DFT results

According to r2SCAN, tetragonal Zr$_{4}$TaN$_{4}$ in No. 87 has a volume of 12.9 Å³ per atom.
According to r²SCAN+U, Ni7Fe10O24 in C2/m has a density of 5.26 g/cm³, an energy above competing phases of 52 meV/atom and a states at Fermi level of 0.20 per eV per atom.
According to r²SCAN+rVV10, trigonal BiSnTe$_{3}$ in No. 162 has a computed band gap of 0.27 eV.
According to r2SCAN, tetragonal Sr$_{3}$ScInSb$_{4}$ in No. 115 (remark: the magnetic order is undecided) has a net moment of 0.00 μB per atom.
At the r2SCAN level, orthorhombic Co$_{3}$Ge in No. 63 shows a shear modulus of 73 GPa and a Young's modulus of 195 GPa.
According to r2SCAN, hexagonal Ni$_{2}$Au in No. 191 (remark: the magnetic order is undecided) has a net moment of 0.00 μB per atom.
According to r2SCAN, monoclinic NbCu$_{4}$ in No. 12 has an energy of formation of 0.05 eV per atom.
At the r2SCAN level, rhombohedral Co$_{3}$Cd$_{3}$In$_{4}$ in No. 166 (remark: the magnetic order is undecided) shows a net moment of 0.48 μB per atom.
At the r2SCAN level, orthorhombic ThFe$_{2}$B$_{2}$ in No. 70 shows a bulk modulus of 176 GPa.
At the r2SCAN level, tetragonal Fe$_{2}$Ga$_{2}$Ge$_{3}$ in No. 115 (remark: the magnetic order is undecided) shows a largest atomic moment of 2.79 μB, a magnetisation of 0.48 T, a size of the spin polarisation at Fermi level of 36 % and a lead of parallel spins over the best other order of 0.0 meV per magnetic atom.
At the r²SCAN+rVV10 level, monoclinic PS$_{3}$ in No. 5 shows an energy of formation of -0.13 eV per atom.
According to r²SCAN+rVV10, Bi2Ge2S5 in Pc has a density of 5.65 g/cm³, an energy above competing phases of 9 meV/atom and a cohesive energy of 3.55 eV/atom.
According to r²SCAN+rVV10, trigonal MgSb$_{2}$SiTe$_{6}$ in No. 147 has an energy of formation of -0.27 eV per atom.
According to r2SCAN, CaFe2O4 in P1 has a bulk modulus of 95 GPa. When CaFe2O4 (Pnma) is measured, the bulk modulus is 181 GPa (synchrotron powder diffraction in a diamond anvil cell).
According to r2SCAN, Mg2TiNbO5N in P1 has a shear modulus of 87 GPa and a Young's modulus of 222 GPa.
At the r²SCAN+U level, monoclinic wolframite-type copper tungstate shows a net moment per magnetic atom with spins free to turn of 0.00 μB.
At the HSE06 with spin-orbit coupling level, hexagonal SrZnSn in No. 194 shows a band gap by HSE06 with spin-orbit coupling of 0.00 eV and an inversion energy by HSE06 (negative if inverted) of 0.32 eV.
According to r2SCAN, tetragonal CoZn in No. 129 has a largest atomic moment of 1.88 μB, a magnetisation of 0.84 T, a size of the spin polarisation at Fermi level of 56 % and a lead of parallel spins over the best other order of 19 meV per magnetic atom.
At the r²SCAN+rVV10 level, triclinic Sb$_{2}$B$_{4}$O$_{8}$(C$_{2}$O$_{4}$) in No. 2 shows a computed band gap of 2.94 eV.
At the r2SCAN level, orthorhombic BaSrBe$_{4}$P$_{4}$ in No. 65 shows a volume of 17.5 Å³ per atom.
At the r²SCAN+U+rVV10 level, BiMnF6 in P-1 shows a density of 5.80 g/cm³ and an energy above competing phases of 37 meV/atom.
At the r2SCAN level, Sr5Be10Sc4O21 in Imm2 shows a net moment of 0.00 μB per atom.
According to r²SCAN+U, LuV2O6 in P-1 has a computed least direct gap of 1.27 eV.
According to r²SCAN+rVV10, tetragonal Ga$_{2}$Te in No. 129 has a volume of 23.6 Å³ per atom.
According to r²SCAN+rVV10, orthorhombic Gd$_{2}$SnO$_{4}$ in No. 71 has a density of 8.26 g/cm³, an energy above competing phases of 187 meV/atom and a cohesive energy of 6.31 eV/atom.
According to r2SCAN, trigonal Cu$_{2}$IrO$_{5}$ in No. 164 has a density of 7.61 g/cm³, an energy above competing phases of 285 meV/atom, a cohesive energy of 4.12 eV/atom and a states at Fermi level of 0.40 per eV per atom.
According to r²SCAN with spin-orbit coupling, self-consistent, orthorhombic Mn$_{2}$BiAs in No. 62 has a self-consistent anisotropy constant K in r2SCAN of 2.38 MJ/m³ and a self-consistent anisotropy energy per magnetic atom in r2SCAN of 0.620 meV.
According to r²SCAN+U, triclinic Li$_{6}$Ni$_{3}$Fe$_{5}$CrO$_{15}$ in No. 2 has a shear modulus of 93 GPa and a Young's modulus of 231 GPa.
At the r²SCAN+rVV10 level, triclinic AlCO$_{4}$ in No. 2 shows an energy of formation of -2.06 eV per atom.
At the r²SCAN+rVV10 level, Bi2SiS5 in P21/c shows an energy of formation of -0.54 eV per atom.
According to HSE06+D3, triclinic Sc(AsF$_{6}$)F$_{2}$ in No. 2 has an energy of formation of -2.95 eV per atom.
According to r2SCAN, monoclinic BaZrSnO$_{5}$ in No. 8 has a volume of 14.6 Å³ per atom.